Simulation summary

crystal, space group, case, method, remark, result, experimental value
MnSe, "Fm-3m, #225", -, r²SCAN, not the ground state, G_VRH 39.18 GPa; VRH Young's modulus 99.28 GPa; C11 124.6 GPa; C12 44.17 GPa; C44 38.52 GPa; highest spin magnetic moment among all atomic sites 4.530 μB, -
ordered Ge₀.₅Si₀.₅O₂, "I-4, #82", -, r²SCAN, -, electron effective mass 0.55 mₑ, -
galena (PbS), "Fm-3m, #225", orthorhombic Pmmn starting cell, LDA, doubtful: the gap is so narrow that the bands may be crossed or inverted, calculated VBM–CBM gap 0.1 eV, band gap 0.4 eV (298 K)
MnSiN2, Pna21, -, LDA, -, directionally averaged hole effective mass (harmonic mean) 1.280 mₑ; highest spin magnetic moment among all atomic sites 4.278 μB, -
CdZn3S3Se, P3m1, -, optB88-vdW, -, calculated VBM–CBM gap 1.2 eV, -
ordered Ga₁.₅Al₀.₅O₃, "Cm, #8", -, GLLB-SC, -, calculated VBM–CBM gap 4.8 eV, "Ga1.5Al0.5O3 (alloy, monoclinic beta, C2/m): band gap 5.15 eV (film, XPS energy loss onset)"
skutterudite IrSb₃, -, -, HSE03, -, calculated direct band gap 0.542 eV, -
tetragonal MgF₂, -, [100] axis strained uniaxially by -3%, SevenNet-0 (machine-learned potential), -, frequency of the lowest Γ-point optical mode (negative values denote imaginary frequencies) 96.39 cm⁻¹, -
PdWGe₂, "P2₁, #4", -, PET-OMat-S (machine-learned potential), without LO-TO splitting, highest Γ-point phonon frequency 254 cm⁻¹, -
Sn₄Au₈Eu₃, "P6₃mc, #186", -, PBE+U, -, E_f -0.5 eV atom⁻¹, -
w-InN, -, "biaxially strained by +1.5% in the (0001) plane, cell otherwise fixed", PBE+D3, -, E(ε) − E(0) 6.467 meV per atom; mean biaxial stress (tension positive) 4.167 GPa, -
WS₂, "P6₃/mmc, #194", +1% isotropic strain within the (0001) plane, GFN1-xTB (tight binding), -, frequency of the lowest Γ-point optical mode (negative values denote imaginary frequencies) 22.48 cm⁻¹, -
Ga₅InP₅As, "P3m1, #156", -, HSE06@PBE, -, calculated direct band gap 1.497 eV, -
NbMoN2, P-3m1, -, PET-MAD-S 1.6 (machine-learned potential), -, C44 262.8 GPa; Poisson's ratio (Voigt–Reuss–Hill average) 0.234; polycrystalline longitudinal sound velocity 8.035 km s⁻¹; transverse wave speed c_T in a polycrystalline solid 4.732 km s⁻¹; Debye temperature from elastic constants 714.8 K, -
ordered Sb₂S₁.₅Se₁.₅, -, "atomically thin sheet, strained +2% along both in-plane axes", PBE, -, avg. NN distance r_NN 2.595 angstrom; d_min(Sb–first shell) 2.508 angstrom, -
InGaS2, P-6m2, -, PBE+D3(BJ), without LO-TO splitting, highest Γ-point phonon frequency 332 cm⁻¹, -
fcc Co, -, -, PBEsol, -, magnetic moment per atom 1.6 Bohr magnetons per atom, "saturation moment per atom 1.7 μB (fcc, approximate value)"
Al₅YN₆, "C2/m, #12", -, PBE, -, ρ 4.427 g/cc; avg. NN distance r_NN 2.008 angstrom; lattice parameter a 13.07 angstrom; lattice constant b 3.008 angstrom; c-axis lattice parameter 6.042 angstrom; conventional unit cell angle β 103.5 deg, -
ordered Si₀.₅Sn₀.₅, "P6₃mc, #186", under 2 GPa pressure, CHGNet 0.3.0 (machine-learned potential), -, H − H(I-4m2) -157.4 meV per atom, -
Sn₂Co₆VGe₄, "P6/mmm, #191", -, PBE, -, highest spin magnetic moment among all atomic sites 1.860 μB, -
Sc₃BTl, "Pm-3m, #221", -, PBEsol, -, D(E) averaged from about 0.2 eV below to about 0.2 eV above E_F 0.906 states/eV per atom, -
PdFe, "Pm-3m, #221", under 1.5 GPa pressure, LDA, not the ground state, magnetic moment per atom 1.7 Bohr magnetons per atom, "Fe0.5Pd0.5 (alloy, Fm-3m) at ambient pressure: saturation moment per atom 1.586 μB"
PtZrSi, "F-43m, #216", -, r²SCAN, -, Poisson's ratio (Voigt–Reuss–Hill average) 0.316; polycrystalline longitudinal sound velocity 5.312 km s⁻¹; transverse wave speed c_T in a polycrystalline solid 2.754 km s⁻¹; Debye temperature from elastic constants 344.0 K, -
WNb₇CN₅, "Amm2, #38", -, r²SCAN, doubtful: it includes the strain energy of another functional's geometry, E_f -0.9 eV atom⁻¹, -
HgCu₂SiTe₄, "Fmm2, #42", -, PBEsol, -, cell volume per atom 27 Å^3/atom, -
Sn₃La₂SrO₉, "P-3m1, #164", under 5 GPa pressure, PBEsol, -, relative change in volume ΔV/V_0 -4.534 %, -
BiInCo₄, "P-6m2, #187", under 6 GPa pressure, PBEsol, -, cell volume per atom 13 Å^3/atom, -
Ta₂LuYO₈, "P2, #3", +3% isotropic strain within the (001) plane, PBEsol, -, lattice parameter a 5.217 angstrom; lattice constant b 5.542 angstrom; c-axis lattice parameter 5.147 angstrom; ρ 8.460 g/cc; avg. NN distance r_NN 1.980 angstrom; d_min(O–first shell) 1.889 angstrom, -
PtCoGeSi, "Pmn2₁, #31", -, AM05, doubtful: it includes the strain energy of another functional's geometry, E_f -0.5 eV atom⁻¹, -
AlF₃, "Pm-3m, #221", relaxed from the R32 structure, PBE, -, ρ 2.892 g/cc; avg. NN distance r_NN 1.820 angstrom; lattice parameter a 3.640 angstrom; shortest interatomic distance involving Al 1.820 angstrom, "AlF3 (trigonal, R-3c): density 3.1 g/cm³"
SnGeTe2, R-3m, +3.6% biaxial strain in the (0001) plane, LDA, -, frequency of the lowest Γ-point optical mode (negative values denote imaginary frequencies) -73.38 cm⁻¹, -
hcp Au, -, -, PBEsol, -, D(E) averaged from about 0.2 eV below to about 0.2 eV above E_F 0.299 states/eV per atom; average Fermi velocity 12.90 10⁵ m/s, -